First-principles data

Within HSE06 hybrid DFT, BaSbO2I (Cmcm) is found to have a calculated E_g of 3.6 eV.
Au2I3Br (P-1) was studied in r2SCAN+rVV10, where its calculated E_g equals 0.6 eV.
Within r2SCAN meta-GGA, TiCoSi (P-62m) is found to have a calculated E_g of 0.0 eV.
Within HSE06 hybrid DFT, Mg3MnS4 (P-43m) is found to have a calculated E_g of 4.0 eV.
GaIr2O6 (P42/mnm) was studied in r2SCAN meta-GGA, where its calculated E_g equals 0.0 eV.
Within HSE06 hybrid DFT, Rb2HgSnTe4 (I-42m) is found to have a calculated E_g of 1.3 eV.
KMgBr3 (Pnma) was studied in HSE06 hybrid DFT, where its calculated E_g equals 5.1 eV.
Within HSE06 hybrid DFT, CuAlTeS (I212121) is found to have a calculated E_g of 1.8 eV.
Within r2SCAN meta-GGA, Ti3WN4 (P4mm) (no spin) is found to have a calculated E_g of 0.0 eV.
Within r2SCAN+U, cavoite (CaV3O7) is found to have a calculated E_g of 2.3 eV.
Within r2SCAN meta-GGA, BeCdSn2As4 (I-4) is found to have a calculated E_g of 0.4 eV.
Within HSE06 hybrid DFT, YSb3S6 (P21/m) is found to have a calculated E_g of 1.5 eV.
Within an optimally tuned hybrid with spin-orbit coupling, spinel zinc indate is found to have a calculated E_g of 3.5 eV.
AlTiTaO6 (P42nm) was studied in HSE06 hybrid DFT, where its calculated E_g equals 3.7 eV.
Within HSE06 hybrid DFT, Na3PtO4 (P2/c) is found to have a calculated E_g of 0.9 eV.
TlLa3O6 (Cmc21) was studied in HSE06 hybrid DFT, where its calculated E_g equals 3.2 eV.
Within r2SCAN+rVV10, Ag2CdSiTeSe3 (Cm) is found to have a calculated E_g of 0.7 eV.
Within r2SCAN meta-GGA, Sc2Zn (Cmcm) is found to have a calculated E_g of 0.0 eV.
Within GW (G₀W₀@HSE06), Ga4GeO7 (Pmn21) is found to have a calculated E_g of 5.6 eV.
ZrTe5 (zirconium pentatelluride) (Cmcm) was studied in HSE06 hybrid DFT, where its calculated E_g equals 0.0 eV. In the lab, ZrTe5 (Cmcm) shows a band gap of 0.01 eV (orthorhombic Cmcm, single crystal, 2 K, magneto-optical transmission).
Ag2CdGeSeS3 (Cm) was studied in HSE06 hybrid DFT, where its calculated E_g equals 1.4 eV.
Y2V2O7 (P-1) was studied in r2SCAN+U, where its calculated E_g equals 0.8 eV.
Within HSE06 hybrid DFT, Na4LiF5 (Immm) is found to have a calculated E_g of 8.9 eV.
Within HSE06 hybrid DFT, perovskite yttrium chromite is found to have a calculated E_g of 4.4 eV.